How well do first-principles methods describe Al7C3N3 (P63mc)?

Density. Calculations give 3.08 g/cm³ with DFT-r2SCAN and 3.07 g/cm³ with DFT-PBEsol. Measurements give 3.046 g/cm³ and 3.102 g/cm³ (X-ray density, X-ray diffraction).

Volume. Calculations give 11.09 Å³/atom with DFT-r2SCAN and 11.12 Å³/atom with DFT-PBEsol. Experiment gives 10.99 Å³/atom (diffraction).